* SbFeO$_2$F$_2$ (space group C2/c, No. 15), under 6 GPa pressure: PET-OMat-S (machine-learned potential) mean atomic volume 12.7 Å^3/atom [experimental value: SbFeO2F2 (C2/c) at ambient pressure: volume 13.15 Å³/atom (293 K, diffraction)]
* MgO (space group P4$_2$/mnm, No. 136): PET-OMAD-S (machine-learned potential) mean atomic volume 12.5 Å^3/atom [experimental value: MgO (Fm-3m): volume 9.33 Å³/atom (diffraction)]